Simulation summary

formula, symmetry, system, functional, average volume per atom [Å3/atom], observed
Sr2TiSnO6, P4/mmm, at 8 GPa, DFT (r2SCAN), 12.2, -
cubic Laves phase Ni2La, -, (001)-plane biaxial strain: -1.5%, PET-OMAD-S (machine-learned potential), 15.6, unstrained Ni2La (Fd-3m): volume 15.86 Å³/atom (diffraction)
Au4Pd, C2/m, (010)-plane biaxial strain: -3%, DFT-PBEsol, 16.3, -
BiLiSe2, R-3m, -, DFT-PBE, 24.6, -
CdSnTe2, R3m, -, PET-OMat-S+D3(BJ) (machine-learned potential), 34.8, -
Nb2Ta4N3, Cm, (001)-plane biaxial strain: +2%, DFT-PBEsol, 13.4, -
Bi3Sn2In3Au7, P3m1, -, DFT-PBE, 25.3, -
InGaPAs, P3m1, +0.5% biaxial strain in the (11-20) plane, PET-OMat-S+D3(BJ) (machine-learned potential), 24.4, -
NbHfSrBaO6, F-43m, -, DFT-PBE, 14.1, -
Sn8Cu3Au5, C2/m, (001)-plane biaxial strain: +1.5%, DFT-PBE, 22.4, -
LaLuO3, Pnma, -, SevenNet-0 (machine-learned potential), 14.7, -
Ni4N, P-43m, -, DFT-PBE, 10.8, -
AgNb2LiO6, R32, -, DFT-PBEsol, 11.3, -
InK3Cl6, Fm-3m, external pressure of 1.5 GPa, DFT (LDA), 27.9, "InK3Cl6 (P21/c) at ambient pressure: volume 27.65 Å³/atom (295 K, diffraction)"
VWO5, I4mm, -, DFT-PBE, 16.9, -
NiTlNaO2, P2_1/c, -, PBE+U, 15.0, -